Computed values

HSE06@PBE run on SnSSe, two-dimensional (2D) nanosheet, +6% in-plane biaxial strain finished: calculated band-gap energy = 1.83 eV
hybrid DFT (HSE06) run on carobbiite (KF), -2% uniaxial strain parallel to [001] finished: calculated band-gap energy = 8.32 eV [lab value: unstrained KF (rocksalt, Fm-3m): band gap 10.9 eV (80 K, direct, Γ15(3/2)-Γ1 interband threshold, optical absorption)]
DFT (PBE) run on cubic GaTi3N4 in Pm-3m, same cell size and shape as ScTi3N4 finished: calculated band-gap energy = 0.00 eV
HSE06@PBE run on monoclinic LiBO2 in P21/c, pressure: 2 GPa finished: calculated band-gap energy = 7.95 eV [lab value: LiBO2 (P21/c) at ambient pressure: optical gap 7.56 eV (vacuum-UV transmission cutoff)]
revPBE run on cubic TiSrO3, Pmmm initial structure finished: calculated band-gap energy = 2.01 eV [lab value: band gap 3.2 eV (powder, photoelectrochemical photocurrent spectrum)]
PBE+D3(BJ) run on monoclinic AlGa2N3 in Cm finished: calculated band-gap energy = 2.69 eV [lab value: AlGa2N3 (alloy, P63mc): band gap 4.09 eV (film, photoluminescence peak)]
hybrid DFT (HSE06) run on GeSi3 in P-4m2, +3.6% biaxial strain in the (100) plane, other dimensions held finished: calculated band-gap energy = 0.85 eV
GW (G0W0@PBEsol) run on Cu2InAlO4 in P-3m1, -1.5% uniaxial strain along [0001] finished: calculated band-gap energy = 1.78 eV
HSE06@PBE run on orthorhombic HfAl2CaO6 in Pmma, ordered Pmma structure with 67% unlike-atom pairs finished: calculated band-gap energy = 6.08 eV
DFT (PBE) run on rhombohedral YScO3 in R-3c finished: calculated band-gap energy = 3.39 eV [lab value: YScO3 (amorphous): band gap 6.0 eV (film)]
HSE03 run on tetragonal ordered SrHf0.5Zr0.5O3 in P4/mmm finished: calculated band-gap energy = 4.76 eV
GW (G0W0@PBE) run on BaSrTi2O6 in Fm-3m finished: calculated band-gap energy = 3.27 eV [lab value: Ba0.5Sr0.5TiO3 (alloy, Pm-3m): optical gap 3.96 eV (film)]
DFT-LDA run on rock-salt NaBr finished: calculated band-gap energy = 4.06 eV [lab value: band gap 7.1 eV]
DFT-LDA run on tetragonal WHfO5 in I4mm, same cell size and shape as TiWO5 finished: calculated band-gap energy = 1.41 eV
DFT (PBE) run on hexagonal Hg3B2Ge3C2 in P-6m2 finished: calculated band-gap energy = 0.00 eV
DFT (PBE) run on FeIrPtNi in P2/m (remark: not the ground state) finished: calculated band-gap energy = 0.00 eV
HSE06@PBE run on WZ AlAs finished: calculated band-gap energy = 2.35 eV [lab value: AlAs (zincblende, F-43m): band gap 2.15 eV (298 K)]
DFT (PBE) run on rhombohedral RuMgP2 in R3m, pressure: 4 GPa finished: calculated band-gap energy = 0.00 eV
GFN1-xTB (tight binding) run on GeSi4 in R-3m, -1.5% biaxial strain in the (0001) plane finished: calculated band-gap energy = 0.30 eV [lab value: Si0.8Ge0.2 (alloy, amorphous): optical gap 1.62 eV (film, hydrogenated (a-Si1-xGex:H), glow discharge)]
rVV10 run on monoclinic ZnSiSe3 in Cm, pressure: 0.5 GPa finished: calculated band-gap energy = 0.34 eV
BLYP run on rhombohedral ordered In0.4Al0.6P0.2Sb0.8 in R3m finished: calculated band-gap energy = 0.00 eV
hybrid DFT (HSE06) run on tetragonal Hf2LaNaO6 in P4/mmm finished: calculated band-gap energy = 5.13 eV
HSE06@PBE run on BBiO4 in I-4 finished: calculated band-gap energy = 2.54 eV
DFT (r2SCAN) run on Ga3SbAs2 in P3m1 finished: calculated band-gap energy = 0.00 eV
HSE03 run on monoclinic ordered Hf0.25Zr0.5Ti0.25O2 in Pm finished: calculated band-gap energy = 4.66 eV
DFT-LDA run on rhombohedral Al2YLaO6 in R32, biaxially strained by -1.2% in the (0001) plane finished: calculated band-gap energy = 4.45 eV
HSE06@PBE run on rhombohedral AlB5N6 in R3, pressure: 4 GPa finished: calculated band-gap energy = 6.58 eV
rev-vdW-DF2 run on cubic Au2Ge in Fd-3m finished: calculated band-gap energy = 0.00 eV
hybrid DFT (HSE06) run on monoclinic ordered Si0.5Ge0.5 in Pm finished: calculated band-gap energy = 1.13 eV [lab value: Si0.5Ge0.5 (alloy, amorphous): optical gap 1.45 eV (film, hydrogenated a-Si,Ge:H, about 50 at.% Ge, glow discharge, Tauc plot)]
revPBE+D3(BJ) run on cubic Ag2O in Pn-3m, +1.6% biaxial strain in (110), no Poisson relaxation (remark: doubtful: so small a gap may close between the k-points) finished: calculated band-gap energy = 0.03 eV [lab value: unstrained Ag2O (Pn-3m): band gap 1.4 eV]
GW (G0W0@PBE) run on rhombohedral BiCsF6 in R-3 finished: calculated band-gap energy = 6.53 eV
DFT (PBE) run on rhombohedral MnNi in R-3m, biaxially strained by +3% in the (0001) plane finished: calculated band-gap energy = 0.00 eV [lab value: unstrained MnNi (L1_0, P4/mmm): band gap 0 eV (a metal, no gap)]